Simulation summary

GGA-PBEsol gives Y2Pd2O5 in P42/m an elastic Debye temperature of 390.0 K.

DFT-LDA predicts that NbAs in I41md (remark: without LO-TO splitting) has a top optical phonon of 276 cm⁻¹. When it is measured, the highest zone-centre phonon is 268 cm⁻¹ (at room temperature, by Raman spectroscopy, on a single crystal).

r2SCAN meta-GGA predicts that LiNbO3-type TaLiO3 ((0001) in-plane biaxial strain of +4.5%, no out-of-plane cell relaxation) has a mean distance to the nearest neighbour of 1.988 Å, a shortest distance from O to its first shell of neighbours of 1.924 Å and a longest distance from O to its first shell of neighbours of 2.285 Å.

GGA-PBEsol predicts that LiNaKSb in R3m, rhombohedral has a bulk modulus of 14 GPa.

PET-OMAD-S (machine-learned potential) predicts that fcc La in Fm-3m has a shear modulus (Hill average) of 1.61 GPa, a Young's modulus (Hill average) of 4.74 GPa, an elastic constant C11 of 30.50 GPa, an elastic constant C12 of 26.46 GPa, an elastic constant C44 of 1.39 GPa and a Poisson's ratio (Hill average) of 0.472. In experiments on it, the C11 is 34.5 GPa (fcc, single crystal, 298 K, metastable fcc phase), the C12 is 20.4 GPa (fcc, single crystal, 298 K, metastable fcc phase), the C44 is 18 GPa (fcc, single crystal, 298 K, metastable fcc phase) and the Poisson's ratio is 0.28 (fcc, polycrystal, derived from measured elastic moduli). In experiments on La (P63/mmc), the shear modulus is 15.2 GPa (polycrystal, 298 K). In experiments on La (hexagonal, P63/mmc), the Young's modulus is 38.4 GPa (298 K).

GGA-PBEsol gives Sr2IrZnC in P4/mmm (on the lattice of Sr2IrAuC) a density of states within about 0.2 eV of the Fermi level of 0.485 states/eV per atom, a Drude plasma energy (mean over directions) of 4.535 eV, a Drude plasma energy (in the basal plane) of 3.475 eV, a Drude plasma energy (along c) of 6.128 eV, a resistivity times mean free path, ρλ (mean over directions) of 15.21 10⁻¹⁶ Ω m² and a resistivity times mean free path, ρλ (in the basal plane) of 22.36 10⁻¹⁶ Ω m².

PET-OMAD-S (machine-learned potential) gives AlAgSiSe4 in I-4, tetragonal (remark: without LO-TO splitting) a top optical phonon of 416 cm⁻¹.

GGA-PBEsol predicts that MoTiNb2 in F-43m, cubic has a volume of 16.4 Å³ per atom.

GGA-PBEsol predicts that hcp Zr has a resistivity at 300 K of 50.2 μΩ cm. In experiments on it, the resistivity is 42.1 μΩ cm (polycrystal, 293 K, handbook value).

GGA-PBEsol predicts that orthorhombic PbCl2 has a lattice constant a of 7.539 Å, a lattice constant b of 4.485 Å, a lattice constant c of 9.066 Å, a density of 6.025 g/cm³ and a mean distance to the nearest neighbour of 2.849 Å. Experimentally, it has a = 7.608, b = 4.525, c = 9.03 Å (diffraction, on the paper's own axes) and a density of 5.85 g/cm³ (cotunnite).

GGA-PBEsol predicts that Cu2YLa in Amm2, orthorhombic has a lowest optical phonon at the zone centre (negative if imaginary) of 91.02 cm⁻¹, an electron-phonon coupling constant λ of 0.673 and an electrons' mean free path at 300 K of 2.743 nm.

HSE06 hybrid DFT gives HfNa2As2 in P-3m1, trigonal a calculated band gap of 0.48 eV.

N12 gives YAl2Ga2 in I4/mmm a density of states within about 0.2 eV of the Fermi level of 0.562 states/eV per atom.

GGA-PBEsol predicts that RhWTa2 in Fm-3m, cubic has an elastic constant C44 of 108.7 GPa, a Poisson's ratio (Hill average) of 0.326, a longitudinal speed of sound in a polycrystal of 4.869 km/s, a transverse speed of sound in a polycrystal of 2.475 km/s and an elastic Debye temperature of 327.3 K.

SOGGA11 gives W2Nb2GeSi7 in P4mm a volume of 14.7 Å³ per atom.

RPA@r²SCAN predicts that V4NiZn in P4/mmm has an energy of formation of -0.06 eV per atom.

DFT-LDA gives GaRhBa in P4/nmm, tetragonal a density of states within about 0.2 eV of the Fermi level of 0.387 states/eV per atom.

GGA-PBEsol gives SnMg2GeO6 in R3, rhombohedral (remark: without LO-TO splitting) a top optical phonon of 648 cm⁻¹.

SevenNet-0 (machine-learned potential) gives Al3PtNb2 in P3m1, trigonal (remark: doubtful: it relaxed to a cell whose proportions differ from the given one's by over 8%) a volume of 16.9 Å³ per atom.

DFT-LDA predicts that Ti2CuB2 in P4/mbm has a density of states within about 0.2 eV of the Fermi level of 0.567 states/eV per atom.

r2SCAN meta-GGA predicts that ZnHgBe2Te4 in P3m1, trigonal has a volume of 27.1 Å³ per atom.

r2SCAN meta-GGA predicts that Mg2SiO4 in Imma, orthorhombic has a calculated band gap of 4.87 eV. As measured, Mg2SiO4 (forsterite, Pnma) has a band gap of 8.8 eV.

BLYP predicts that MgBa3O in Pm-3m, cubic has a volume of 36.6 Å³ per atom.

B1WC gives MnLaSbO6 in P312, trigonal a volume of 12.9 Å³ per atom.